Computed values

Crystal & Symmetry & Method & Result & experimental value \\
\hline
potassium oxide & R-3m, #166 & rev-vdW-DF2 & cell volume per atom 24.5 A^3/atom & K2O (Fm-3m): volume 22.22 Å³/atom (diffraction) \\
intermetallic MoPd$_{5}$ & P-62m, #189 & HISS & density of states N(E) averaged over approximately E$_{F}$ ± 0.2 eV 0.526 states/eV per atom & - \\
Mg2CdI6 & C2/m & HSE06+D3 & cell volume per atom 36.2 A^3/atom & - \\
Li$_{2}$CdSiSe$_{3}$Te & Cm, #8 & r²SCAN & directional harmonic mean hole mass ⟨1/m$_{h}$*⟩⁻¹ 1.017 mₑ & - \\